La4InGa2 intermetallic (space group #166) was studied in PET-OMat-S (machine-learned potential), where its ΔEf equals -0.42 eV atom⁻¹.

Mn substituting for Ru in LaYRu4 (space group F-43m) (1 in 16) was studied in r2SCAN meta-GGA (remark: doubtful), where its M_tot per cell equals 5.498 Bohr magnetons.

Neutral interstitial sulfur in Pb6S2Se3Te (space group #164) (36-atom cell, from the pure elements) was studied in r2SCAN meta-GGA, where its E_f equals 1.39 eV.

The (001) face of Ta3Mo intermetallic (space group #129) (13.0 Å film) was studied in DFT (PBEsol), where its mean density of states in a window of roughly ±0.2 eV centred on EF equals 0.819 states/eV per atom.

cadmium zinc sulfide (Cd3ZnS4) (space group #8) was studied in evGW0@PBEsol, where its computed energy band gap equals 2.06 eV.

calcium copper gallium silicide (CaCuGa2Si) (space group #5) was studied in r2SCAN meta-GGA, where its cell length a equals 5.790 Å, its b equals 10.54 Å, its unit-cell parameter c equals 4.047 Å, its crystallographic density Dx equals 5.095 g/cm³, its mean nearest-neighbor separation equals 2.583 Å and its Si–neighbour distance averaged over the 5 closest atoms equals 2.459 Å.

zirconium tantalum aluminum carbide (ZrTa5Al2C4) (space group #164) was studied in optPBE-vdW, where its mean density of states in a window of roughly ±0.4 eV centred on EF equals 0.268 states/eV per atom.

Within r²SCAN+rVV10, tungsten dioxydifluoride (space group #9) is found to have an average interlayer distance d of 4.143 Å.

Neutral antisite niobium on the tin sublattice (site 1 of 2) in a sheet of niobium tin sulfide (NbSn3S8) (36-atom cell, from the pure elements) was studied in MACE-MPA-0 (machine-learned potential), where its E_f equals -1.65 eV.

Within DFT (PBEsol), the (010) face of plutonium nickel carbide (PuNiC2) (space group #38) (4.5 Å film) is found to have a specific surface energy of 2.22 J/m².

Within r²SCAN+rVV10, platinum substituting for vanadium in tetragonal scheelite bismuth orthovanadate (1 in 4) is found to have a substitution energy E_sub of 10.32 eV.

A neutral hafnium monovacancy in HfO8SiSn2 (space group #119) (48-atom cell) was studied in DFT-LDA (remark: doubtful: the moment doesn't fit the electron count, so bands are partly filled on this k-mesh), where its M_tot per cell equals 1.811 Bohr magnetons and its maximum spin magnetic moment on a single atom equals 0.320 Bohr magnetons.

A slab model of the (001) surface of aluminium (about 12 Å thick, with Nb for the outermost Al) was studied in DFT-LDA, where its mean density of states in a window of roughly ±0.2 eV centred on EF equals 0.865 states/eV per atom.

The (10-10) face of magnesium palladium fluoride (MgPdF6) (space group #148) (5.8 Å film) was studied in r2SCAN meta-GGA, where its computed energy band gap equals 0.00 eV.

Within DFT (PBEsol), MgCd3HgSeTe4 (space group P1) is found to have a ΔEf of -0.46 eV atom⁻¹.

Within rVV10, 2H-vanadium(IV) selenide is found to have a cell length a of 3.392 Å, a unit-cell parameter c of 12.59 Å, a crystallographic density Dx of 5.531 g/cm³, a mean nearest-neighbor separation of 2.530 Å and an average interlayer distance d of 6.295 Å.

AlAsIn5P3Sb2 (space group #6) was studied in r2SCAN meta-GGA, where its ΔEf equals -0.32 eV atom⁻¹.

The (010) surface of Y6BSe3S2 (space group C2/m) (11.7 Å film) was studied in r2SCAN meta-GGA, where its mean nearest-neighbor separation equals 2.671 Å, its slab thickness d between the centres of the outermost atoms equals 10.18 Å and its smallest interatomic separation equals 2.466 Å.

When Cu3Nb2O8 (P-1) is measured, the ordered moment is 0.89 μB (triclinic, polar helicoidal magnetic phase, powder, for Cu, 1.6 K). Within N12-SX, copper niobium oxide (Cu3Nb2O8) (space group #2) (remark: not the ground state) is found to have a maximum spin magnetic moment on a single atom of 0.744 Bohr magnetons.

Within revPBE0, a neutral magnesium monovacancy (site 2 of 3) in magnesium zinc oxide (Mg5ZnO6) (space group #164) (48-atom cell) is found to have a computed energy gap between occupied and unoccupied states of 0.000 eV, a M_tot per cell of 2 Bohr magnetons and a maximum spin magnetic moment on a single atom of 0.295 Bohr magnetons.

Within HSE12s, the (100) face of Zr2Zn3 intermetallic (space group #43) (6.9 Å film) is found to have a mean density of states in a window of roughly ±0.2 eV centred on EF of 0.814 states/eV per atom.

The (11-20) face of Y4Ag2InGa intermetallic (space group #166) (7.7 Å film) was studied in DFT (PBEsol), where its mean density of states in a window of roughly ±0.2 eV centred on EF equals 0.807 states/eV per atom.

The (110) surface of CoPtCu (space group I4mm) (11.3 Å film) was studied in EAM (force field), where its specific surface energy equals 2.35 J/m².

A slab model of the (100) surface of MgY4In3 intermetallic (about 10 Å thick ({110} on the underlying cubic axes)) was studied in r2SCAN meta-GGA, where its electron work function equals 3.62 eV.

Zr2Pd2InBi intermetallic (space group #122) was studied in HSE06 hybrid DFT, where its ΔEf equals -0.79 eV atom⁻¹.

tantalum niobium boride (TaNb5B8) (space group #5) was studied in HSE03+SOC, where its mean density of states in a window of roughly ±0.4 eV centred on EF equals 0.260 states/eV per atom.

The (110) surface of Pd3CuGa2 (space group P4/mmm) (8.9 Å film) was studied in r2SCAN meta-GGA, where its mean nearest-neighbor separation equals 2.561 Å, its slab thickness d between the centres of the outermost atoms equals 7.007 Å and its smallest interatomic separation equals 2.503 Å.

Within r2SCAN meta-GGA, B substituting for N (site 4 of 4) in Ta7NbN4 (space group P3m1) (1 in 16) is found to have a substitution energy E_sub of 0.57 eV.

TiNbMo4Ru2 intermetallic (space group #166) was studied in r2SCAN meta-GGA, where its average volume per atom equals 15.3 Å³/atom.

Within mTASK, the (11-20) surface of MgCuAs (space group P63mc) (4.1 Å film) is found to have an E_vac − E_CBM of 2.82 eV.

Arsenic substituting for tin in Ta3Sn intermetallic (space group #223) (1 in 8) was studied in HSE06 hybrid DFT, where its mean density of states in a window of roughly ±0.4 eV centred on EF equals 0.709 states/eV per atom.

dimagnesium tricarbide (010) (space group #12) (11.6 Å film) was studied in DFT (PBEsol), where its VBM depth below vacuum equals 4.27 eV.